Simulation summary

| crystal | symmetry | theory | result | expt. |
|---|---|---|---|---|
| Li5TaO5 | C2/m | HSE | calculated minimum direct energy gap 5.52 eV | - |
| Cd2Al2O5 | Ima2 | HSE | calculated minimum direct energy gap 2.53 eV; calculated SOC-corrected band gap 2.53 eV | - |
| NiZnCuTeO6 | Ibca | HSE | calculated minimum direct energy gap 3.14 eV | - |
| VO5As | P4/nmm | r2SCAN+rVV10 | calculated minimum direct energy gap 2.35 eV | - |
| ZnSBr2 | R3m | HSE | calculated minimum direct energy gap 3.59 eV | - |
| BaMg2Bi2 | P-3m1 | r2SCANh | calculated minimum direct energy gap 1.42 eV; calculated SOC-corrected band gap 0.81 eV; mass density 5.87 g cm⁻³; energy relative to the most stable decomposition products -105 meV/atom | density 5.95 g/cm³ (Al2CaSi2 type, X-ray density) |
| H8Si12C4O23F2 | P1 | HSE | calculated minimum direct energy gap 6.10 eV | - |
| tetragonal VLaO4 | - | HSE | calculated minimum direct energy gap 4.61 eV; calculated SOC-corrected band gap 4.58 eV | VLaO4 (monoclinic monazite, P21/c): band gap 3.4 eV (powder, 300 K, diffuse reflectance) |
| Ta2SrSb2O9 | R32 | HSE | calculated minimum direct energy gap 4.46 eV; calculated SOC-corrected band gap 4.10 eV | - |
| Mo2Li5NaTe3Se4 | P312 | HSE | calculated minimum direct energy gap 0.67 eV | - |
| IrCaO3 | P21/c | r²SCAN | calculated minimum direct energy gap 0.61 eV | - |
| V2O5 | Fdd2 | HSE | calculated minimum direct energy gap 4.04 eV | V2O5 (Pmmn): smallest direct gap 2.3 eV (powder, diffuse reflectance) |
| AgCaSF | Ibam | HSE | calculated minimum direct energy gap 3.14 eV; calculated SOC-corrected band gap 3.08 eV | - |
| TaLiTe2 | P63/mmc | HSE | calculated minimum direct energy gap 1.20 eV; calculated SOC-corrected band gap 0.80 eV | - |
| PaInRa2O6 | Fm-3m | r²SCAN | calculated minimum direct energy gap 3.64 eV | - |
| AlZn2Cd2LiS6 | I-42d | HSE | calculated minimum direct energy gap 3.37 eV | - |
| GaAgP2S6 | P312 | HSE | calculated minimum direct energy gap 2.40 eV | - |
| ScSbSe3 | R3m | HSE | calculated minimum direct energy gap 1.24 eV | - |
| Nb2O5 | Pmmn | HSE | calculated minimum direct energy gap 4.41 eV | Nb2O5 (orthorhombic T-phase, Pbam): band gap 3.42 eV (powder, UV-vis spectroscopy) |
| CeMgZr3N6 | P21/m | r²SCAN | calculated minimum direct energy gap 0.79 eV | - |
| Na2Th8(CN2)5N8 | I4/mmm | HSE | calculated minimum direct energy gap 2.41 eV; calculated SOC-corrected band gap 2.19 eV | - |
| spinel ZnY2Se4 | - | r2SCAN+rVV10 | calculated minimum direct energy gap 0.63 eV | - |
| CsCu5O3 | R-3m | r2SCAN+U+rVV10 | calculated minimum direct energy gap 1.62 eV | - |
| AlCuCl4 | I-4 | HSE | calculated minimum direct energy gap 4.69 eV; mass density 2.31 g cm⁻³; energy relative to the most stable decomposition products -39 meV/atom | AlCuCl4 (P-42c): optical gap 4.39 eV (powder, diffuse reflectance) |